{"compound": "Fe4O5", "space_group": "Cmcm", "method": "r²SCAN+U", "Pugh's ductility index (B/G)": 2.88, "speed of longitudinal sound waves [km s⁻¹]": 7.03, "transverse elastic wave velocity vt [km s⁻¹]": 3.43, "average sound speed v_avg [km s⁻¹]": 3.85, "Debye temperature θD [K]": 531, "lower limit of lattice thermal conductivity [W/mK]": 1.7}
{"compound": "CrRh6Ir", "space_group": "P4/mmm", "method": "DFT-r2SCAN", "remark": "metallic, and in good metals electrons carry most of the heat", "Pugh's ductility index (B/G)": 1.64, "speed of longitudinal sound waves [km s⁻¹]": 6.10, "transverse elastic wave velocity vt [km s⁻¹]": 3.54, "average sound speed v_avg [km s⁻¹]": 3.93, "Debye temperature θD [K]": 488, "lower limit of lattice thermal conductivity [W/mK]": 1.3}
{"compound": "MnVSbO6", "space_group": "Pbcn", "method": "r²SCAN+U", "Pugh's ductility index (B/G)": 2.10, "speed of longitudinal sound waves [km s⁻¹]": 6.76, "transverse elastic wave velocity vt [km s⁻¹]": 3.65, "average sound speed v_avg [km s⁻¹]": 4.07, "Debye temperature θD [K]": 545, "lower limit of lattice thermal conductivity [W/mK]": 1.6}
{"compound": "Mg5CuIn4", "space_group": "P4/mmm", "method": "DFT-r2SCAN", "remark": "metallic, and in good metals electrons carry most of the heat", "Pugh's ductility index (B/G)": 3.16, "speed of longitudinal sound waves [km s⁻¹]": 3.79, "transverse elastic wave velocity vt [km s⁻¹]": 1.79, "average sound speed v_avg [km s⁻¹]": 2.01, "Debye temperature θD [K]": 216, "lower limit of lattice thermal conductivity [W/mK]": 0.53}
{"compound": "Mo3Se4", "space_group": "R-3", "observed": "Debye temperature 177 K (Chevrel phase, ceramic, calorimetric, nominal Mo6.3Se8 sample, heat pulse calorimetry)", "method": "DFT-r2SCAN", "remark": "metallic, and in good metals electrons carry most of the heat", "Pugh's ductility index (B/G)": 1.55, "speed of longitudinal sound waves [km s⁻¹]": 3.02, "transverse elastic wave velocity vt [km s⁻¹]": 1.78, "average sound speed v_avg [km s⁻¹]": 1.97, "Debye temperature θD [K]": 209, "lower limit of lattice thermal conductivity [W/mK]": 0.46}
{"compound": "RuPd4", "space_group": "I4/m", "method": "DFT-r2SCAN", "remark": "metallic, and in good metals electrons carry most of the heat", "Pugh's ductility index (B/G)": 2.88, "speed of longitudinal sound waves [km s⁻¹]": 4.75, "transverse elastic wave velocity vt [km s⁻¹]": 2.31, "average sound speed v_avg [km s⁻¹]": 2.60, "Debye temperature θD [K]": 315, "lower limit of lattice thermal conductivity [W/mK]": 0.86}
{"compound": "SrMg6In6", "space_group": "Immm", "method": "DFT-r2SCAN", "remark": "metallic, and in good metals electrons carry most of the heat", "Pugh's ductility index (B/G)": 1.65, "speed of longitudinal sound waves [km s⁻¹]": 4.00, "transverse elastic wave velocity vt [km s⁻¹]": 2.31, "average sound speed v_avg [km s⁻¹]": 2.57, "Debye temperature θD [K]": 263, "lower limit of lattice thermal conductivity [W/mK]": 0.57}
{"compound": "BiCu7O12", "space_group": "Im-3", "method": "DFT-r2SCAN", "Pugh's ductility index (B/G)": 2.18, "speed of longitudinal sound waves [km s⁻¹]": 6.72, "transverse elastic wave velocity vt [km s⁻¹]": 3.58, "average sound speed v_avg [km s⁻¹]": 4.00, "Debye temperature θD [K]": 560, "lower limit of lattice thermal conductivity [W/mK]": 1.7}
{"compound": "ordered In0.5Ga0.5N", "space_group": "I-42d", "method": "DFT-r2SCAN", "Pugh's ductility index (B/G)": 2.10, "speed of longitudinal sound waves [km s⁻¹]": 6.39, "transverse elastic wave velocity vt [km s⁻¹]": 3.45, "average sound speed v_avg [km s⁻¹]": 3.85, "Debye temperature θD [K]": 484, "lower limit of lattice thermal conductivity [W/mK]": 1.3}
{"compound": "CaMgS2", "space_group": "R-3m", "method": "DFT-r2SCAN", "Pugh's ductility index (B/G)": 1.53, "speed of longitudinal sound waves [km s⁻¹]": 7.03, "transverse elastic wave velocity vt [km s⁻¹]": 4.15, "average sound speed v_avg [km s⁻¹]": 4.60, "Debye temperature θD [K]": 502, "lower limit of lattice thermal conductivity [W/mK]": 1.1}
{"compound": "La2YRhAl3Si2", "space_group": "Amm2", "method": "DFT-r2SCAN", "remark": "metallic, and in good metals electrons carry most of the heat", "Pugh's ductility index (B/G)": 1.65, "speed of longitudinal sound waves [km s⁻¹]": 5.41, "transverse elastic wave velocity vt [km s⁻¹]": 3.13, "average sound speed v_avg [km s⁻¹]": 3.47, "Debye temperature θD [K]": 373, "lower limit of lattice thermal conductivity [W/mK]": 0.85}
{"compound": "ReAl6", "space_group": "Cmcm", "observed": "Debye temperature 400 K (calorimetric, low-temperature heat capacity)", "method": "DFT-r2SCAN", "remark": "metallic, and in good metals electrons carry most of the heat", "Pugh's ductility index (B/G)": 1.55, "speed of longitudinal sound waves [km s⁻¹]": 6.64, "transverse elastic wave velocity vt [km s⁻¹]": 3.91, "average sound speed v_avg [km s⁻¹]": 4.34, "Debye temperature θD [K]": 512, "lower limit of lattice thermal conductivity [W/mK]": 1.3}
{"compound": "alluaudite-type Na3In2(PO4)3", "method": "DFT-r2SCAN", "Pugh's ductility index (B/G)": 1.92, "speed of longitudinal sound waves [km s⁻¹]": 6.10, "transverse elastic wave velocity vt [km s⁻¹]": 3.38, "average sound speed v_avg [km s⁻¹]": 3.76, "Debye temperature θD [K]": 490, "lower limit of lattice thermal conductivity [W/mK]": 1.4}
{"compound": "NaTiO(PO4)", "space_group": "P2_1/c", "method": "DFT-r2SCAN", "Pugh's ductility index (B/G)": 1.67, "speed of longitudinal sound waves [km s⁻¹]": 7.24, "transverse elastic wave velocity vt [km s⁻¹]": 4.18, "average sound speed v_avg [km s⁻¹]": 4.64, "Debye temperature θD [K]": 616, "lower limit of lattice thermal conductivity [W/mK]": 1.7}
{"compound": "Gd3Ru2Ge3", "space_group": "Cmcm", "method": "DFT-r2SCAN", "remark": "metallic, and in good metals electrons carry most of the heat", "Pugh's ductility index (B/G)": 1.86, "speed of longitudinal sound waves [km s⁻¹]": 4.39, "transverse elastic wave velocity vt [km s⁻¹]": 2.45, "average sound speed v_avg [km s⁻¹]": 2.73, "Debye temperature θD [K]": 297, "lower limit of lattice thermal conductivity [W/mK]": 0.69}
{"compound": "LiAlP2S6", "space_group": "C2/c", "method": "r²SCAN+rVV10", "Pugh's ductility index (B/G)": 1.46, "speed of longitudinal sound waves [km s⁻¹]": 4.65, "transverse elastic wave velocity vt [km s⁻¹]": 2.78, "average sound speed v_avg [km s⁻¹]": 3.08, "Debye temperature θD [K]": 335, "lower limit of lattice thermal conductivity [W/mK]": 0.76}